DFT results

Formula, Space group, Case, Method, Remark, Result, measured
Mn2P, "P-62m, no. 189", in the ferromagnetic phase, PBEsol, -, total magnetic moment per atom 1.2 μB/atom, -
ThPt2Si2, "I4/mmm, no. 139", "-3.6% (100) biaxial strain, out-of-plane dimension fixed", PBEsol, without LO-TO splitting, ω_max(Γ) 521 1/cm, -
In3GaSe4, "P3m1, no. 156", biaxially strained by +1% in the (0001) plane, PET-OMAD-S+D3(BJ) (machine-learned potential), -, energy relative to the unstrained structure 1.441 meV/atom; mean biaxial stress (tension positive) 0.853 GPa, -
BiFeO3, R3m, -, r2SCAN, -, maximum spin magnetic moment on a single atom 3.958 Bohr magnetons, "BiFeO3 (rhombohedrally distorted perovskite, R3c): ordered moment = 4.11 μB (single crystal, for Fe)"